First-principles data

- HfSe3 in Cmcm, orthorhombic: r²SCAN+rVV10 hole mass (along a) 0.43 m_e, hole mass (along c) 0.52 m_e, hole mass (along b) 1.6 m_e [measured: HfSe3 (P21/m): hole mass = 1.17 m_e (along a, nano-ARPES)]
- Sr2ZnZrS5 in Cmc21, orthorhombic: DFT-r2SCAN hole mass (along c) 0.71 m_e, hole mass (along a) 1.1 m_e, hole mass (along b) 1.7 m_e
- (NH4)2SO3·H2O in P21/c: r²SCAN+rVV10 hole mass (at 2° from a) 13 m_e, hole mass (at 2° from the normal to the ab plane) 21 m_e, hole mass (along b) 23 m_e
- CaMn(PO4)2 in P-3, trigonal: r²SCAN+U hole mass (in the ab plane) 2.5 m_e, hole mass (along c) 5.3 m_e
- ScV(PO4)2 in C2/m: r²SCAN+U hole mass (at 4° from the normal to the bc plane) 8.4 m_e, hole mass (along b) 16 m_e
- C22H18N2O4 in P-1, triclinic: r²SCAN+rVV10 hole mass (along a) 1.1 m_e
- CdZn3O4 in Pmn21, orthorhombic: DFT-r2SCAN hole mass (along a) 1.6 m_e, hole mass (along b) 1.6 m_e, hole mass (along c) 2.6 m_e
- BaBeS2 in Ama2: DFT-r2SCAN hole mass (along b) 0.43 m_e, hole mass (along a) 3.2 m_e, hole mass (along c) 4.8 m_e
- Tl3OAt in P63/mmc: r²SCAN+rVV10 hole mass (in the ab plane) 0.33 m_e, hole mass (along c) 0.64 m_e
- C6H8AuN3 in C2/m, monoclinic: r²SCAN+rVV10 hole mass (along b) 0.14 m_e, hole mass (along a) 3.7 m_e
- BaLaAuSe3 in Cmcm, orthorhombic: r²SCAN+rVV10 hole mass (along a) 0.36 m_e, hole mass (along c) 1.2 m_e, hole mass (along b) 1.3 m_e
- MgCd2O3 in Cmc21, orthorhombic: DFT-r2SCAN hole mass (along a) 2.1 m_e, hole mass (along b) 2.2 m_e, hole mass (along c) 4.5 m_e
- KTlIn2Br4 in P2/m, monoclinic: r²SCAN+rVV10 hole mass (normal to the ab plane) 0.36 m_e, hole mass (along a) 0.37 m_e, hole mass (along b) 0.37 m_e
- Gd2Ni2O5 in P4/mmm, tetragonal: r²SCAN+U hole mass (in the ab plane) 0.67 m_e
- TlBaPb2Cl8 in Pmmm, orthorhombic: r²SCAN+rVV10 hole mass (along b) 1.6 m_e, hole mass (along c) 10 m_e, hole mass (along a) 13 m_e
- C14H14O3 in P-1, triclinic: r²SCAN+rVV10 hole mass (at 10° from [10−1]) 15 m_e, hole mass (at 20° from b) 28 m_e